{"formula": "Ti2Si3C3Sn2", "sg": "R3m, #160", "xc": "LDA", "electronic DOS in a window of about ±0.2 eV centered on the Fermi energy [states/eV per atom]": 0.473}
{"formula": "calcite-type indium(III) borate", "xc": "HSE06@PBE", "theoretical E_g [eV]": 4.65, "experiment": "band gap 5.4 eV (powder)"}